Sr2RbAsI2 [P-6m2, hexagonal] was studied in GGA-PBEsol, where its theoretical band gap equals 0.8 eV. Within AM05, GaBN2 [P-4m2, tetragonal] is found to have a theoretical band gap of 3.1 eV. Within GGA-PBEsol, a sheet of Hf4S3Te3Se2 is found to have a theoretical band gap of 0.0 eV. Within HSE06@PBE, rock salt rubidium bromide is found to have a theoretical band gap of 5.4 eV. In experiments on it, the band gap is 7.2 eV. AlBN2 [Pmm2, orthorhombic] was studied in HSE06@PBE, where its theoretical band gap equals 3.7 eV. Within HSE06, pyrophanite (manganese metatitanate) [R-3, rhombohedral] (-4.5% biaxial strain in the (0001) plane, other dimensions held) is found to have a theoretical band gap of 2.4 eV. Within GGA-PBEsol, GeHf2O6 [C2, monoclinic] (+3.6% biaxial strain in the (100) plane) is found to have a theoretical band gap of 4.2 eV. Within HSEsol, WS3 [P6/mmm] is found to have a theoretical band gap of 0.0 eV. Within GLLB-SC, Ta3NbN4O4 [Cm] (-1% biaxial strain in the (100) plane) is found to have a theoretical band gap of 3.8 eV. Ge2SbAsSe5 [P3m1, trigonal] was studied in LDA (remark: doubtful: the gap is so narrow that the bands may be crossed or inverted), where its theoretical band gap equals 0.1 eV. MoNbN2 [P3m1, trigonal] (+1.5% shear strain between [1-100] and [0001]) was studied in r²SCAN, where its theoretical band gap equals 0.0 eV. ZnCdS2 [Cm, monoclinic] was studied in PBE0@PBE, where its theoretical band gap equals 3.3 eV. aluminium orthophosphate [I-4, tetragonal] was studied in GLLB-SC, where its theoretical band gap equals 10.4 eV. When AlPO4 (phase not stated) is measured, the optical gap is 8.1 eV. GaIn3As4 [R3m, rhombohedral] (+1.6% biaxial strain in the (0001) plane, other dimensions held) was studied in GGA-PBEsol, where its theoretical band gap equals 0.0 eV. When unstrained GaIn3As4 (alloy, F-43m) is measured, the band gap is 0.57 eV (13 K, photoluminescence). Within HSE06@PBE, an isolated sheet of BiSnSbTe4 is found to have a theoretical band gap of 0.9 eV. Within HSE06@PBE, octalithium plumbate [R-3, rhombohedral] is found to have a theoretical band gap of 3.8 eV. Within HSE06, ZrMg2SiO6 [R3, rhombohedral] is found to have a theoretical band gap of 6.4 eV. Within vdW-DF2, SnW3Se5Te3 [Pm, monoclinic] (-4.5% uniaxial strain along [010], other dimensions held) is found to have a theoretical band gap of 0.0 eV. BST 50/50 [P4mm, tetragonal] (+2.4% uniaxial strain along [100]) was studied in r2SCAN+D3(BJ), where its theoretical band gap equals 2.2 eV. In the lab, Ba0.5Sr0.5TiO3 (alloy, Pm-3m) shows an optical gap of 3.2 eV (film, spin-coated at 8000 rpm on Si, annealed at 850 C, Tauc plot from reflectance). sodium hexafluoroscandate [Fm-3m, cubic] was studied in HSEsol, where its theoretical band gap equals 7.8 eV. Within PBE+D3(BJ), TaMoW2S8 [P3m1, trigonal] is found to have a theoretical band gap of 0.0 eV. Within LDA, PdFeMn [P3m1, trigonal] (on the lattice of MnFeCo) is found to have a theoretical band gap of 0.0 eV. Within HSE06, Cs2SnI6 [Fm-3m] is found to have a theoretical band gap of 0.7 eV. Within PBE+D3, Ge3SiO8 [C2/m] (+2.25% shear strain between [100] and [010]) is found to have a theoretical band gap of 2.1 eV. Within GGA-PBE, Ni3Sb [Pmmn] (+2% uniaxial strain along [001]) is found to have a theoretical band gap of 0.0 eV. GaAl3S4 [I-42m] (at 5 GPa) was studied in AM05, where its theoretical band gap equals 0.0 eV. Within GFN1-xTB (tight binding), CSi3 [P3m1] is found to have a theoretical band gap of 0.0 eV. NbTa3ZrHfC6 [Cm, monoclinic] was studied in GGA-PBEsol, where its theoretical band gap equals 0.0 eV. MoWS2Se2 [P-6m2, hexagonal] (-0.5% biaxial strain in the (0001) plane) was studied in r2SCAN+D3(BJ)-ATM, where its theoretical band gap equals 1.0 eV. Measurements on MoWS2Se2 (alloy, P63/mmc) find an optical gap of 1.74 eV (nanostructure, UV-Vis absorbance). K2BiSbO6 [R3] (-3% biaxial strain in the (10-10) plane) was studied in GGA-PBEsol, where its theoretical band gap equals 1.4 eV. W4Se3Te5 [P3m1, trigonal] (+0.8% biaxial strain in the (0001) plane) was studied in HSE06@PBE, where its theoretical band gap equals 1.0 eV. Al2GaScO6 [R3, rhombohedral] (+4.5% biaxial strain in the (0001) plane) was studied in HSEsol, where its theoretical band gap equals 4.8 eV.